Computed values

Q: What does PBE+D4 give for the InGaNSb(11-20) surface (P3m1) (d<sub>slab</sub> = 7.8 Å)?
A: The electron affinity is 4.3 eV.

Q: What does DFT (PBEsol) give for the ordered Sn<sub>0.5</sub>Ge<sub>0.5</sub>S<sub>0.5</sub>Se<sub>0.5</sub>(1 1 0) surface (Pmc2<sub>1</sub>) (d<sub>slab</sub> = 5.8 Å)?
A: The surface energy is 0.2 J/m2.

Q: What does WC give for the Ga<sub>2</sub>AlN<sub>3</sub>(11-20) surface (P3m1) (d<sub>slab</sub> = 4.8 Å)?
A: The ionization energy is 5.4 eV.

Task: estimate the r2SCAN meta-GGA result for a neutral vacancy on the Zn sublattice (site 2 of 4) in ordered Mg<sub>0.125</sub>Zn<sub>0.875</sub>O (Amm2) (32-atom host supercell).
Answer: mean outward shift of the defect site's first shell of neighbours 0.190 Å and largest shift of a host atom 0.227 Å

Q: What does DFT (PBEsol) give for the CrB-type NiB(0 0 1) surface (d<sub>slab</sub> = 8.9 Å)?
A: The mean distance to the nearest neighbour is 1.926 Å, the distance between the film's outermost nuclei is 7.332 Å and the shortest distance between two atoms is 1.787 Å.

Task: estimate the PBE+D3(BJ) result for the Au(1 1 0) surface (Im-3m) (d<sub>slab</sub> = 9.2 Å).
Answer: work function 5.1 eV
When Au (fcc, Fm-3m) is measured, the work function is 5.37 eV ((110) face).

Q: What does r2SCAN meta-GGA give for CoNiPd2Si8 (Pmmm)?
A: The mean distance from Pd to its 8 nearest neighbours is 2.477 Å.

Q: What does DFT (PBE) give for the Fe2P-type BaCl<sub>2</sub>(10-10) surface (d<sub>slab</sub> = 20.8 Å) (remark: doubtful: it includes the strain energy of another functional's geometry)?
A: The surface energy is 0.2 J/m2.